DFT results

crystal	symmetry	case	theory	remark	result	experiment
SrN3Br	P2_1/m, No. 11	-	r2SCAN	without LO-TO splitting	top zone-centre optical mode 2153 cm^-1	-
GeSi2	Imma	-2% biaxial strain in the (001) plane	HSEsol	-	theoretical Eg 0.72 eV	-
Mg2CdO3	Pmmm	on the lattice of Mg2ZnO3	HSE06	-	theoretical Eg (direct) 4.063 eV	-
SnKSe3	P-1, No. 2	-	PBEsol	-	formation energy from the elements -0.62 eV atom⁻¹	-
Mo5Ti	Cmmm, No. 65	-	r2SCAN	-	lowest ω_opt(Γ) (< 0 if imaginary) 190.6 cm^-1	-
InAgPdNi	Pmmm, No. 47	-	HSE06	-	formation energy from the elements -0.24 eV atom⁻¹	-
CsCl-type ruthenium monosilicide	Pm-3m, No. 221	-	AM05	-	DOS within ~0.2 eV of EF 0.111 states/eV per atom	-
GeO2 (germanium(IV) oxide)	Pna2_1, No. 33	+0.5% uniaxial strain along [100]	r2SCAN	-	elastic strain energy 0.050 meV/atom; σ (uniaxial, tension positive) 0.209 GPa	-
BFCl2	Cmcm, No. 63	at 1.5 GPa	optB88-vdW	-	V/N 18.4 Å³ per atom	-
NiIrBaAs2	I-4m2, No. 119	-	AM05	-	theoretical Eg 0.00 eV	-
Pd2Cu2Co	P3m1, No. 156	at 16 GPa	r2SCAN	-	lowest ω_opt(Γ) (< 0 if imaginary) 107.5 cm^-1	-
L12 Pd3Cr	Pm-3m, No. 221	-	HSE06	not the ground state; without LO-TO splitting	top zone-centre optical mode 205 cm^-1	-
NbTa3Hf2N6	P-6m2, No. 187	-	PBEsol	-	electrical resistivity at 300 K 30.0 uOhm cm	-
Ga4InSb2As3	R3m, No. 160	-	PET-OMat-S (machine-learned potential)	-	lowest ω_opt(Γ) (< 0 if imaginary) 31.47 cm^-1; mean κ_lat (T = 300 K) 5.471 W m-1 K-1; κph(300 K) perpendicular to the c axis 6.606 W m-1 K-1; isotopically pure lattice thermal conductivity κ_pure at room temperature, averaged over x, y and z 5.528 W m-1 K-1	-
AlGaSrTe4	P4/nbm, No. 125	-	r²SCAN+D3(BJ)-ATM	-	lowest ω_opt(Γ) (< 0 if imaginary) 42.65 cm^-1	-
Ni4W	R-3m, No. 166	-	HISS	doubtful: the cell isn't fully relaxed	DOS within ~0.2 eV of EF 0.481 states/eV per atom; spin polarisation in the vicinity of the Fermi level -19.93 %; maximum local spin moment 0.956 μ_B	-
Mo2LaSi2C	P4/mmm, No. 123	-	PET-OMAD-S (machine-learned potential)	without LO-TO splitting	top zone-centre optical mode 583 cm^-1	-
Rb2K3LiO2Te	Pmm2	-	SCAN+rVV10	-	formation energy from the elements -1.32 eV atom⁻¹	-
SbF3 (Swarts reagent)	Ama2, No. 40	-	PBEsol+D3(BJ)	-	lowest ω_opt(Γ) (< 0 if imaginary) 72.28 cm^-1	-
MgPbSeTe	R3m, No. 160	-	PBEsol	-	Debye temperature derived from elastic moduli 218.0 K	-
Ge9C	R3m, No. 160	+0.8% uniaxial strain along [0001]	PBEsol	-	V/N 20.8 Å³ per atom	-
Ni3Mg2As	R-3m, No. 166	-	MACE-MPA-0 (machine-learned potential)	without LO-TO splitting	top zone-centre optical mode 299 cm^-1	-
Ta2C	P-31m	-	r2SCAN	-	electrical resistivity at 300 K 30.9 uOhm cm	Ta2C (hexagonal L'3 type, P63/mmc): resistivity = 80 μΩ cm
r-boron nitride	-	at 4.5 GPa	r²SCAN-L	-	theoretical Eg 4.14 eV	BN (3-layer polytype, R3m) at ambient pressure: optical gap = 5.95 eV (8 K, micro-photoluminescence)